rhombohedral aluminium nitride in R3m, As_N (site 2 of 5), 1/35 substitution
functional: HSE06
remark: doubtful: two programs disagree under PBEsol
substitution energy: 5.21 eV

Sr2Pd3ZnSi4 in P-4m2, As substituting for Si (site 2 of 3), 12.5% As
functional: r2SCAN
density of electronic states g(E) within roughly 0.4 eV on either side of the Fermi level: 0.404 states/eV per atom

Sn3Mg2Se2Te3 in Immm
functional: PBEsol
remark: doubtful: the gap is so narrow that the bands may be inverted
reciprocal of the direction-averaged inverse hole effective mass: 0.146 m0

Ca3TaO6 in R-3, neutral Ca-on-Ta antisite (site 2 of 2), 40-atom cell, from the pure elements
functional: HSE06
remark: doubtful: it includes the strain energy of another functional's geometry
ΔEf: 12.86 eV

tetragonal Ce5Si3 in I4/mcm, V_Si^{0} (9-fold site), calculated in a cell of 32 atoms
functional: PBEsol
displacement d_max of the most displaced host atom: 0.153 angstrom

monoclinic Cd2HgSeTe2 (010) surface in Cm, film 6.8 angstroms in thickness
functional: N12-SX
calculated Eg: 1.92 eV

tetragonal Mo3B2 in P4/mbm, Ga_Mo (6-fold site), 1/18 substitution
functional: r²SCAN+SOC
substitution energy: 2.26 eV

tetragonal HfZr2Zn3 (110) surface in P4/mmm, film 4.6 angstroms in thickness
functional: PBEsol
E_surf: 1.93 J/m²

CsAlTe2 in C2/c
functional: r²SCAN+SOC
calculated Eg^dir: 2.680 eV

SnO2 in Pnma, (001) surface, 5.6 Å film
functional: vdW-DF2
remark: doubtful: it includes the strain energy of another functional's geometry
E_surf: 0.70 J/m²

monoclinic Al4Zr2C5 in C2/m, Li_Al (site 2 of 2), 1/12 substitution
functional: r²SCAN+rVV10
substitution energy: 2.83 eV

monoclinic Cd4Zn2STe5 in Cm, Se_Te (site 1 of 5), 1/15 substitution
functional: r²SCAN+rVV10
substitution energy: -0.53 eV

tetragonal RhAg8 in I4/mmm
functional: r2SCAN
theoretical density: 10.60 g/cc
mean distance to the closest neighbouring atom: 2.830 angstrom
a-axis lattice constant: 8.585 angstrom
unit-cell parameter c: 4.108 angstrom
Ag–neighbour distance averaged over the 12 closest atoms: 2.879 angstrom

tetragonal Mn2Zr2CGe2 (100) surface in I4/mmm, film 3.8 angstroms in thickness
functional: r2SCAN
magnetic moment per atom: 1.17 μB/atom

tetragonal TiRu2Ni3Al4 in P4mm
functional: HSE06
remark: doubtful: it includes the strain energy of another functional's geometry
formation energy: -0.79 eV per atom

SrScAgSSe2 in Cmcm, neutral Li interstitial, 36-atom cell, from the pure elements
functional: HSE06
remark: doubtful: it includes the strain energy of another functional's geometry
ΔEf: 0.23 eV

tetragonal La5Ag3 (110) surface in P4/mmm, film 8.0 angstroms in thickness
functional: PBEsol
E_surf: 0.84 J/m²

orthorhombic Ga3As2Sb (110) surface in Cmc2_1, film 4.0 angstroms in thickness
functional: HSE06
EA: 3.42 eV

hexagonal Ti4ZnInO2 in P-6m2, Mn_Ti (site 1 of 2), 1/16 substitution
functional: r2SCAN
density of electronic states g(E) within roughly 0.4 eV on either side of the Fermi level: 0.605 states/eV per atom
spin polarization around the Fermi energy: -1.50 %
total spin magnetic moment of the cell: 4.272 μB
maximum site-projected spin moment: 3.851 μB

Cu4SiGeTe6 in Cm
functional: BLYP
density of electronic states g(E) within roughly 0.4 eV on either side of the Fermi level: 0.358 states/eV per atom
formation energy referenced to the Imm2 phases of Cu2GeTe3 and Cu2SiTe3: -1.430 meV atom⁻¹

pyrite-type zinc dioxide (001) surface, film 9.8 angstroms in thickness
functional: TM
calculated Eg: 2.08 eV
observed: ZnO2 (Pa-3): band gap = 4.5 eV (nanostructure, optical measurement)

monoclinic La3GaAl4O12 in Cm
functional: PBEsol
bulk modulus: 117 GPa

AgCu5Zn4 in P4/mmm
functional: r²SCAN+SOC
remark: doubtful: it includes the strain energy of another functional's geometry
formation energy: -0.06 eV per atom

tetragonal Y2Ni2O5 in P4_2/m
functional: PBEsol
electron effective mass: 1.81 m0